Hf4TiC2N3 (space group R3m), uniaxial [0001] strain of +1.5%, laterally clamped
functional: DFT-PBE
density of states within about 0.2 eV of the Fermi level: 0.260 states/eV per atom

In3AsSb2 (space group Imm2), biaxial ε∥ = +2.25%, (001) plane
functional: DFT-PBE
remark: without LO-TO splitting
highest zone-center phonon: 196 cm-1

VSnSe4, sheet, +1.6% biaxial strain in its plane
functional: DFT-r2SCAN
remark: doubtful
spin polarisation near the Fermi level: 60.72 %
largest spin moment on one atom: 1.249 μB

Co9Ag2Cu (space group Pm)
functional: EAM (force field)
volume: 12.3 Å³/atom

Cs2InCoF6 (space group Fm-3m)
functional: DFT-PBEsol
magnetic moment: 0.22 μB/atom

SiC2 (space group P-3m1), -0.5% biaxial strain in the (0001) plane
functional: Tersoff (force field)
remark: without LO-TO splitting
highest zone-center phonon: 1941 cm-1

CsMnAlF6 (space group Imma)
functional: DFT-r2SCAN
magnetic moment: 0.00 μB/atom

LiZnN (space group F-43m), +0.8% biaxial strain in the (110) plane
functional: PBE+D3
volume: 9.8 Å³/atom
expt.: unstrained LiZnN (F-43m): volume = 9.67 Å³/atom (diffraction)

Zr2CTl (space group P63/mmc)
functional: DFT-PBEsol
density of states within about 0.2 eV of the Fermi level: 0.307 states/eV per atom
shear modulus (Hill average): 82.66 GPa
Young's modulus (Hill average): 204.2 GPa
elastic constant C11: 264.9 GPa
elastic constant C12: 72.04 GPa
elastic constant C13: 64.50 GPa

B4NPAs2 (space group Pmm2), at 3 GPa
functional: DFT-HSE06
calculated band gap: 0.00 eV

InGaO3 (space group R-3)
functional: DFT-PBE
hole mass (harmonic mean over directions): 1.814 m_e

wurtzite indium mononitride, biaxial ε∥ = +1%, (11-20) plane
functional: DFT-PBEsol
lattice constant a: 3.558 Å
lattice constant c: 5.774 Å
density: 6.825 g/cm³
mean distance to the nearest neighbour: 2.164 Å
shortest distance from N to its first shell of neighbours: 2.164 Å
longest distance from N to its first shell of neighbours: 2.176 Å
expt.: InN (hexagonal, P63mc): a = 3.548 Å (unstrained); unstrained InN (wurtzite, P63mc): density = 6.88 g/cm³ (300 K)

Sc4InAl3N8 (space group C2/m), +1% axial strain in the [100] direction
functional: DFT-PBE
hole mass (harmonic mean over directions): 0.457 m_e
energy relative to the unstrained cell: 0.782 meV/atom
uniaxial stress, positive in tension: 2.300 GPa

Sr2OCl2 (space group Cmmm)
functional: LDA (VWN)
remark: doubtful
hole mass (harmonic mean over directions): 1.982 m_e

indium(II) selenide, 2D form
functional: DFT-HSE06
calculated band gap: 2.23 eV

CaHfTa2O8 (space group P2), -2.4% axial strain in the [001] direction
functional: HSE06@PBE
calculated band gap: 5.99 eV

AuAl (space group Pnma)
functional: DFT-PBE
density of states within about 0.2 eV of the Fermi level: 0.235 states/eV per atom

WMo5N6 (space group C2/m), +1% axial strain in the [001] direction
functional: DFT-PBEsol
longest distance from W to its first shell of neighbours: 2.159 Å
mean transverse strain: -0.270 %

Sc2GeSiO7 (space group Cm), biaxial ε∥ = +1.6%, (001) plane
functional: rigid-ion Morse (force field)
energy relative to the unstrained cell: 3.819 meV/atom
mean in-plane stress, positive in tension: 3.090 GPa

HfTaCSi (space group R3m)
functional: DFT (LDA)
density of states within about 0.2 eV of the Fermi level: 0.617 states/eV per atom
mean Fermi velocity: 4.175 10⁵ m/s

Nb2TiVO8 (space group Pmmm), biaxial ε∥ = +1.5%, (001) plane
functional: DFT-PBEsol
volume: 11.2 Å³/atom

In4TeSeS2 (space group P3m1)
functional: r2SCAN+rVV10
remark: doubtful: it includes the strain energy of another functional's geometry
formation energy: -0.61 eV/atom

cubic boron nitride
functional: rev-vdW-DF2
density: 3.479 g/cm³
mean distance to the nearest neighbour: 1.567 Å
lattice constant a: 3.618 Å
shortest distance from B to another atom: 1.567 Å
expt.: density = 3.48 g/cm³ (cubic, theoretical full density), a = 3.618 Å (zincblende)

Cs2BiAsO4 (space group C2)
functional: DFT-r2SCAN
hole mass (harmonic mean over directions): 3.457 m_e